{"formula": "AgCuHgSnS₄", "sg": "I-4", "xc": "HSE06", "enthalpy of formation [eV atom⁻¹]": -0.4}
{"formula": "Ti₂BC", "sg": "Amm2", "xc": "HSE06", "mean atomic volume [Å3/atom]": 10}
{"formula": "BaSr₅SO₃Te₂", "sg": "Cm", "xc": "PBEsol", "directionally averaged hole effective mass (harmonic mean) [m_0]": 0.392, "G_VRH [GPa]": 24.03, "VRH Young's modulus [GPa]": 62.19, "ν_H": 0.294, "longitudinal wave velocity of the polycrystalline aggregate [km/s]": 4.075}
{"formula": "PdO₂ (palladium oxide)", "sg": "P-3m1", "xc": "r2SCAN+D3(BJ)", "lowest zone-center optical phonon frequency (negative if imaginary) [cm^-1]": 514.8}
{"formula": "SiN2", "sg": "Pa-3", "case": "-1% uniaxial strain along [111]", "xc": "PBEsol", "calculated E_gap [eV]": 5.1}
{"formula": "MgNa₂SnSSe₃", "sg": "Cm", "xc": "PBEsol", "remark": "doubtful", "directionally averaged hole effective mass (harmonic mean) [m_0]": 1.081}
{"formula": "V4Mn2Ir5Ru", "sg": "I4/mmm", "xc": "PET-OMat-S (machine-learned potential)", "mean atomic volume [Å3/atom]": 14}
{"formula": "NbPdSi (niobium palladium silicide)", "sg": "P6₃/mmc", "xc": "mBEEF", "density of states within about 0.2 eV of the Fermi energy [states/eV per atom]": 0.486}
{"formula": "Ca₄ZnCdAs₄ (calcium zinc cadmium arsenide)", "sg": "Cm", "xc": "r2SCAN", "crystallographic density D_x [g/cc]": 4.302, "avg. NN distance r_NN [Å]": 2.741, "cell length a [Å]": 16.17, "unit-cell parameter b [Å]": 4.249, "c-axis lattice parameter [Å]": 7.169, "lattice angle β of the conventional cell [degrees]": 91.02}
{"formula": "BSi₂Sb", "sg": "I-42d", "xc": "PBEsol", "remark": "without LO-TO splitting", "highest-frequency Γ mode without LO–TO splitting [cm^-1]": 704}
{"formula": "Ga", "sg": "Cmcm", "xc": "PET-OMAD-S (machine-learned potential)", "remark": "without LO-TO splitting", "highest-frequency Γ mode without LO–TO splitting [cm^-1]": 182, "observed": "Ga (Cmce): highest zone-centre phonon 246 cm⁻¹ (Raman scattering)"}
{"formula": "Rb₂AgCuTe₂ (rubidium silver copper telluride)", "sg": "P-6m2", "xc": "PBEsol", "Debye characteristic temperature from elastic data [K]": 188.1}
{"formula": "Sr₄TiSnO₈ (strontium titanium tin oxide)", "sg": "C2/m", "xc": "MACE-MPA-0 (machine-learned potential)", "G_VRH [GPa]": 60.13, "VRH Young's modulus [GPa]": 153.8, "largest normal-mode wavenumber at the simulation cell's Brillouin-zone center [cm^-1]": 749.5, "ν_H": 0.279, "longitudinal wave velocity of the polycrystalline aggregate [km/s]": 6.124, "aggregate shear-wave velocity V_S [km/s]": 3.389}
{"formula": "inverse Heusler Ti₂CoSi", "case": "constrained to the Ti₂CoGa lattice", "xc": "HSEsol", "remark": "doubtful", "calculated E_gap [eV]": 0.6}
{"formula": "Sn₃GeSe₄", "sg": "Cm", "case": "at 0.5 GPa", "xc": "PBEsol", "longest Se–neighbour distance in the first coordination sphere [Å]": 3.049, "relative volume change [%]": -2.805}
{"formula": "Sc₃Hf₂AlRh₆ intermetallic", "sg": "Immm", "case": "under biaxial strain of -3.6% in the (010) plane, other dimensions fixed", "xc": "r2SCAN+SOC", "calculated E_gap [eV]": 0.0}
{"formula": "Mg₄ZnS₂SeTe₂", "sg": "Cm", "xc": "PBEsol+D3(BJ)", "enthalpy of formation [eV atom⁻¹]": -1.0}
{"formula": "TaRe₃ intermetallic", "sg": "P4/nmm", "xc": "PBEsol", "bulk modulus B [GPa]": 336}
{"formula": "RuGaGe (ruthenium gallium germanide)", "sg": "F-43m", "xc": "HISS", "density of states within about 0.2 eV of the Fermi energy [states/eV per atom]": 0.463, "average band velocity magnitude at E_F [10⁵ m/s]": 8.625}
{"formula": "Sc4PdNi2Cu", "sg": "R-3m", "case": "+3% shear strain between [0001] and [1-100]", "xc": "r2SCAN", "avg. NN distance r_NN [Å]": 2.754, "min. Cu–1NN distance [Å]": 2.749, "longest Cu–neighbour distance in the first coordination sphere [Å]": 2.789}
{"formula": "CuSi2P3", "sg": "Imm2", "xc": "r2SCAN", "remark": "without LO-TO splitting", "highest-frequency Γ mode without LO–TO splitting [cm^-1]": 527}
{"formula": "Ca₂CdO₃ (calcium cadmium oxide)", "sg": "Immm", "xc": "vdW-DF3-opt2", "directionally averaged hole effective mass (harmonic mean) [m_0]": 1.522}
{"formula": "Ba2TiSnO6", "sg": "Fm-3m", "case": "at 6 GPa", "xc": "PET-OMat-S (machine-learned potential)", "mean atomic volume [Å3/atom]": 13}
{"formula": "Cs₂Ag₂TiTe₄ (cesium silver titanium telluride)", "sg": "C222", "xc": "MACE-MPA-0 (machine-learned potential)", "mean atomic volume [Å3/atom]": 37}
{"formula": "Gd₃TiO (gadolinium titanium oxide)", "sg": "P-4m2", "xc": "MACE-MPA-0 (machine-learned potential)", "bulk modulus B [GPa]": 71}
{"formula": "LiTaO₃ (lithium tantalum oxide)", "sg": "Pm-3m", "xc": "PBEsol", "mean atomic volume [Å3/atom]": 12, "observed": "LiTaO3 (R3c): volume 10.56 Å³/atom (diffraction)"}
{"formula": "Ca6ZrSe8", "sg": "Fm-3m", "xc": "PET-OMAD-S (machine-learned potential)", "mean atomic volume [Å3/atom]": 26}
{"formula": "Cs₂La₂SSe₃", "sg": "P3m1", "xc": "r2SCAN+D3(BJ)", "directionally averaged hole effective mass (harmonic mean) [m_0]": 0.934}
{"formula": "GaAs (gallium arsenide)", "sg": "P6₃/mmc", "xc": "GFN1-xTB (tight binding)", "mean atomic volume [Å3/atom]": 20, "observed": "GaAs (F-43m): volume 22.59 Å³/atom (diffraction)"}
{"formula": "Cu2CdSiS2Te2", "sg": "C2", "xc": "r2SCAN+D3(BJ)-ATM", "calculated smallest valence-to-conduction band gap at the same k-point [eV]": 1.032}
{"formula": "rock-salt PbSe", "sg": "Fm-3m", "case": "shear strain of +4.5% between the [110] and [001] directions", "xc": "HSE06", "calculated E_gap [eV]": 0.5, "observed": "unstrained PbSe (Fm-3m): band gap 0.28 eV (direct)"}
{"formula": "PtRuAl₂ intermetallic", "sg": "Fm-3m", "xc": "vdW-DF2", "enthalpy of formation [eV atom⁻¹]": -0.8}